Simulation summary

crystal; space group; case; method; remark; result; measured
TiV; P21/m; -; LDA; -; "density of electronic states g(E) within roughly 0.2 eV on either side of the Fermi level 1.652 states/eV per atom; mean magnitude of the group velocity on the Fermi surface 2.222 10⁵ m/s"; -
beta-gallium(II) sulfide; P6_3/mmc, no. 194; [1-100], [0001] shear strain component = +3.6%; evGW0@r²SCAN; -; theoretical direct band gap 3.363 eV; unstrained GaS (hexagonal, P63/mmc): smallest direct gap = 3.05 eV
cubic perovskite Cl3CsYb; Pm-3m, no. 221; +0.8% [110] uniaxial strain; GGA-PBEsol; doubtful; "one-third of the trace of the high-frequency dielectric tensor 2.911; directionally averaged long-wavelength refractive index 1.706"; -
Cd2Pb2S5Sn; R3m, no. 160; -; GGA-PBEsol; -; θD from elastic constants 236.4 K; -
AgAu2InSn2; R3m, no. 160; -; MACE-MPA-0 (machine-learned potential); -; bulk modulus K 59 GPa; -
C49 titanium disilicide; -; biaxial ε∥ = +2%, (100) plane; HSE; -; V/N 14 Å3/atom; unstrained TiSi2 (Fddd): volume = 14.14 Å³/atom (diffraction)
MoSi2-type Ti2Pd; I4/mmm; -0.75% biaxial strain in the (110) plane; vdW-DF3-opt2; -; "density of electronic states g(E) within roughly 0.2 eV on either side of the Fermi level 0.623 states/eV per atom; mean magnitude of the group velocity on the Fermi surface 4.141 10⁵ m/s; ΔE vs. the undeformed cell 1.293 meV per atom; direction-averaged in-plane stress σip (positive for tension) -1.819 GPa"; -
Sb4Se3; Pnma; -; r²SCAN+D3(BJ); -; frequency of the lowest Γ-point optical mode (negative values denote imaginary frequencies) 14.23 1/cm; -
FrNa2AsS4; I-42m; +0.75% biaxial strain in the (100) plane; r²SCAN; -; "frequency of the lowest Γ-point optical mode (negative values denote imaginary frequencies) 42.03 1/cm; one-third of the trace of the high-frequency dielectric tensor 3.542; directionally averaged long-wavelength refractive index 1.882"; -
LaPd2Zr; P4/mmm, no. 123; -; rev-vdW-DF2; -; density of electronic states g(E) within roughly 0.2 eV on either side of the Fermi level 1.031 states/eV per atom; -
Al2CoPt2RuTi2; C222, no. 21; -; HSE; -; magnetic moment per atom 0.3 μB per atom; -
CdCl6Na2Pb; R3, no. 146; ε = +1.5% along [1-100], all other strain components zero; GGA-PBEsol; -; theoretical E_gap 3.3 eV; -
CoGeMnZr; F-43m, no. 216; -; LDA; -; frequency of the lowest Γ-point optical mode (negative values denote imaginary frequencies) 200.8 1/cm; -
In6Te5S; Cm; -; HSE06+D3(BJ); -; ΔHf -0.4 eV/atom; -
LaNi4Sn; Cmmm, no. 65; -; PET-OMat-S (machine-learned potential); without LO-TO splitting; highest phonon wavenumber at q = 0 (without LO–TO splitting) 272 1/cm; -
MoNbW4; C2/m, no. 12; -; GGA-PBEsol; -; θD from elastic constants 380.5 K; -
As2Ba4BrH; R-3m, no. 166; biaxial ε∥ = -1.5%, (0001) plane; r²SCAN; -; V/N 35 Å3/atom; -
CoHfZn; Cmcm, no. 63; +0.75% [100] uniaxial strain; GGA-PBEsol; -; frequency of the lowest Γ-point optical mode (negative values denote imaginary frequencies) 118.9 1/cm; -
ordered LiLuS0.5Te1.5; C2, no. 5; -; GGA-PBEsol; -; θD from elastic constants 114.3 K; -
triiron silicide; Fm-3m, no. 225; -1.6% [001] uniaxial strain; HISS; "doubtful; without LO-TO splitting"; highest phonon wavenumber at q = 0 (without LO–TO splitting) 322 1/cm; -
NaCl-type magnesium telluride; -; -; GGA-PBEsol; -; "lattice thermal conductivity at 300 K, averaged over x, y and z 5.651 W m-1 K-1; isotopically pure lattice thermal conductivity κ_pure at 300 K, averaged over x, y and z 5.771 W m-1 K-1"; -
Pd2PtZn; Pmmm, no. 47; with the lattice vectors of PtPd2Al; HSE; -; theoretical E_gap 0.0 eV; -
ordered Pt5Si0.5Ge0.5; P-1, no. 2; -; r²SCAN+SOC; doubtful: the cells may differ in a second way, such as a distortion that only some of them made, so their differences needn't come from the stated change; density of electronic states g(E) within roughly 0.4 eV on either side of the Fermi level 0.741 states/eV per atom; -
AgBa2Cd3Ge4; C222, no. 21; -; GGA-PBEsol; -; V/N 24 Å3/atom; -